Calculated properties

[r2SCAN+rVV10] strontium metasilicate (SrSiO₃) [Pbcm, No. 57]: volume = 13 Å3/atom; vs lab value: SrSiO3 (C2/c): volume 14.87 Å³/atom (293 K, diffraction)
[DFT (r2SCAN)] K₂CaC₄ [Pn3̄m, No. 224]: density = 1.54 g/cm^3, ΔE vs. competing phases = 349 meV atom⁻¹, E_coh per atom = 4.66 eV atom⁻¹
[hybrid DFT (HSE06)] Al2SnTe4 [C2/c]: calculated direct gap E_g^dir = 2.01 eV
[DFT (r2SCAN)] CaNi₂Sn₂ [P4/nmm, No. 129]: total magnetic moment per atom = 0.0 Bohr magnetons per atom